DFT results

F2 Ga2 Mo1 O8 W1 in P-4m2, No. 115, -0.8% [100] uniaxial strain by hybrid DFT (HSE06) -> computed direct band gap 4.952 eV, strain-induced change in total energy 0.430 meV per atom, applied uniaxial stress (σ > 0 for tension) -1.340 GPa
wolframite-type GaTaO4 in P2/c, No. 13, -0.5% [100] uniaxial strain by r²SCAN+D3(BJ) -> computed direct band gap 4.290 eV
tetragonal CHN, 3 GPa by DD-RSH-CAM -> computed direct band gap 10.48 eV
Sr2AlNbO6 in Fm-3m, +1% biaxial strain in the (111) plane by DFT (LDA) -> computed direct band gap 2.995 eV
Fr1 Nb1 S4 Tl2 in I-42m, No. 121, +0.8% [110] uniaxial strain by DFT-PBEsol -> computed direct band gap 2.372 eV
Ir1 P1 Sb1 in P2_1/c, No. 14, +1.5% biaxial strain parallel to (001) by DD-RSH-CAM+SOC -> computed direct band gap 1.086 eV
fergusonite LuTaO4 in C2/c, No. 15, -1% [001] uniaxial strain by HISS -> computed direct band gap 6.711 eV
Al1 C1 N1 Si1 in P3m1, No. 156, -0.8% [11-20] uniaxial strain by DFT-PBEsol -> computed direct band gap 4.069 eV
LiGaSSe in I212121, -3% biaxial strain in the (010) plane, other dimensions held by hybrid DFT (HSE06) -> computed direct band gap 3.862 eV, strain-induced change in total energy 12.76 meV per atom, mean in-plane stress σ_∥ (positive = tensile) -3.351 GPa
Hf1 S10 Ti4 in C2/m, No. 12 by GW (G₀W₀@r²SCAN) -> computed direct band gap 1.115 eV
Au1 Ga1 S2 in I-42d, No. 122 by hybrid DFT (HSE06) -> computed direct band gap 1.002 eV
Si2N2O in Cmc21, +1.12% shear strain between [001] and [100] by hybrid DFT (HSE06) -> computed direct band gap 6.576 eV
Al1 Ga1 N2 in R-3m, No. 166, 1.5 GPa by hybrid DFT (HSE06) -> computed direct band gap 4.340 eV
Hf1 S4 Sn1 in P3m1, No. 156 by evGW0@r²SCAN -> computed direct band gap 2.937 eV
Hf1 S2 Se2 Zr1 in Cm, No. 8 by N12 -> computed direct band gap 0.654 eV
Ag2 Ge1 S3 in Cc, No. 9, (010) in-plane biaxial strain of +1%, no out-of-plane cell relaxation by DFT (LDA) -> computed direct band gap 0.351 eV; vs measured: unstrained Ag2 Ge1 S3 (Cmc21): smallest direct gap = 2.13 eV (powder, UV-vis diffuse reflectance)
PbCd2SeTe2 in Cm, +1.5% uniaxial strain along [010], other dimensions held by mBJ -> computed direct band gap 2.223 eV
Cs2NaRhCl6 in Fm-3m by HISS+SOC -> computed direct band gap 3.882 eV
Mg2 O8 Sb2 Sr1 in R-3, No. 148 by r²SCAN+D3(BJ) -> computed direct band gap 2.778 eV
I1 Mg1 Sb1 Se2 in C2/m, No. 12, -0.8% [100] uniaxial strain by PBEsol+D3(BJ) -> computed direct band gap 1.209 eV
La1 Lu3 O6 in R3, No. 146 by DSH -> computed direct band gap 7.117 eV
triclinic CaGe2O5, (100) in-plane biaxial strain of +2%, no out-of-plane cell relaxation by HISS -> computed direct band gap 5.512 eV, strain-induced change in total energy 10.49 meV per atom, mean in-plane stress σ_∥ (positive = tensile) 7.171 GPa
HfO2 in Pca21, -4.5% uniaxial strain along [001] by hybrid DFT (HSE06) -> computed direct band gap 6.078 eV; vs measured: unstrained HfO2 (monoclinic, P21/c): smallest direct gap = 5.61 eV (powder, 300 K, diffuse reflectance)
S2 Sc2 Te1 in Immm, No. 71, (100) in-plane biaxial strain of +4.5%, no out-of-plane cell relaxation by TASK -> computed direct band gap 1.900 eV
Si1 Sn1 in R3m, No. 160 by hybrid DFT (HSE06) -> computed direct band gap 1.016 eV
delafossite AgAlO2 in R-3m, No. 166, -1.5% biaxial strain parallel to (10-10) by hybrid DFT (HSE06) -> computed direct band gap 4.092 eV
Ba2 S1 Se1 in P4/mmm, No. 123 by SCAN -> computed direct band gap 2.395 eV
N2 Sc1 Y1 in Pmmn, No. 59, (001) in-plane biaxial strain of +1.5%, no out-of-plane cell relaxation by hybrid DFT (HSE06) -> computed direct band gap 1.016 eV
Al3 Nb1 O7 in Cmcm, No. 63 by optB86b-vdW -> computed direct band gap 1.126 eV
Ga2 Mg1 N4 Si1 in I-42m, No. 121 by r²SCAN0 -> computed direct band gap 5.407 eV
Ba2 Ge1 O4 in I4/mmm, No. 139 by hybrid DFT (HSE06) -> computed direct band gap 4.580 eV
B1 P1 in P4_2/mnm, No. 136 by hybrid DFT (HSE06) -> computed direct band gap 2.049 eV; vs measured: B1 P1 (F-43m): smallest direct gap = 4.25 eV (film, photo- and electroreflectance)